First-principles data

formula	space group	case	measured	method	calculated Eg [eV]
trigonal Ga3NPSb	P3m1	at 8 GPa	-	HSEsol	0.00
rutile magnesium fluoride	-	-	band gap 12.4 eV (reflectance)	DFT-LDA	7.06